Formula & Space group & Case & Theory & Remark & Result & measured \\
\hline
Ta2NbMoC3 & Pm & - & PBE & - & density of states within about 0.4 eV of the Fermi energy 0.371 states/eV per atom & - \\
MgCdZn$_{2}$S$_{4}$ & P3m1 & - & PBE & - & lowest q = 0 optical phonon frequency ν$_{opt}$ (minus sign if imaginary) 43.04 cm⁻¹ & - \\
LaGaSb$_{2}$ & C222$_{1}$ & (110)-oriented surface, thickness t = 8.5 Å & r²SCAN & - & work function 4.52 eV & - \\
Ca3BN3 & P4/mmm & (110) surface, 10.1 Å film & PBE & - & average nearest-neighbour interatomic distance 1.892 Å; z$_{max}$ − z$_{min}$ of the slab's atomic positions 7.586 Å; separation of the closest pair of atoms 1.355 Å & - \\
Sc$_{2}$InN$_{3}$ & Immm & (001)-oriented surface, thickness t = 4.8 Å & PET-MAD-S 1.6 (machine-learned potential) & - & surface energy γ 3.26 J m-2 & - \\
CaH$_{12}$O$_{6}$Br$_{2}$ & P321 & - & PBEsol & - & cell parameter a 8.002 Å; cell length c 3.921 Å & a = 8.164, c = 4.016 Å (diffraction) \\
CdI2-type tin diselenide & - & 2D sheet, 1-layer & PBE+D3(BJ) & - & conduction band minimum below the vacuum level 5.19 eV & SnSe2 (P-3m1): electron affinity = 5.18 eV (n-type) \\
In$_{2}$GaS$_{3}$ & - & 2D sheet & PBEsol & doubtful: it includes the strain energy of another functional's geometry & heat of formation -0.54 eV/atom & - \\